First-principles data

hybrid DFT (HSE06) gives Cu2FeGaO4 (P-3m1, No. 164) a calculated band gap of 1.79 eV. When CuGa0.5Fe0.5O2 (alloy, delafossite, R-3m) is measured, the optical gap is 3.4 eV (film, direct).
hybrid DFT (HSE06) gives C2H2KN5O2 (P21/c) a calculated band gap of 5.40 eV.
hybrid DFT (HSE06) gives Rb3K4LiCl8 (C2/m, No. 12) a calculated band gap of 6.28 eV.
hybrid DFT (HSE06) gives Na2CaUF8 (I-4m2, No. 119) a calculated band gap of 3.52 eV.
hybrid DFT (HSE06) gives TlHg2PdBr8 (P-1) a calculated band gap of 0.68 eV.
DFT (r2SCAN) predicts that CuScS2 (C2/m, No. 12) has a calculated band gap of 1.21 eV. In the lab, CuScS2 (P3m1) shows a band gap of 1.8 eV (optical absorption).
hybrid DFT (HSE06) predicts that TbCr3(BO3)4 (R32) (remark: 4f levels left out) has a calculated band gap of 4.81 eV.
DFT (r2SCAN) gives PdPuS2 (P2_1/c, No. 14) a calculated band gap of 0.00 eV.